Task: estimate the SevenNet-0 (machine-learned potential) result for IrAg3N (space group Pm-3m).
Answer: bulk modulus 135 GPa

Task: estimate the PBEsol result for body-centered cubic molybdenum.
Answer: bulk modulus 281 GPa
Experiment gives it a bulk modulus of 260.7 GPa (ultrasonic interferometry).